DFT results

formula & symmetry & expt. & method & result \\
\hline
B1 YbTe & - & volume 32.25 Å³/atom (diffraction) & SevenNet-0 (machine-learned potential) & atomic volume 31.9 A^3/atom \\
GeCdZn4O6 & Cm & - & PBE & density 5.516 g/cm^3; mean nearest-neighbor separation 1.985 Å; unit-cell edge length a 12.85 Å; lattice constant b 3.315 Å; lattice constant c 8.125 Å; angle between the a and c axes of the conventional cell 109.2 degrees \\